At the r2SCAN level, CaAu11Ga (space group C2/m) shows a volume of 18.9 Å³/atom.
At the r2SCAN level, K2Na2Nb2Nd4O13 (space group C2/c, no. 15) shows a volume of 15.4 Å³/atom. In experiments on it, the volume is 15.31 Å³/atom (294 K, diffraction).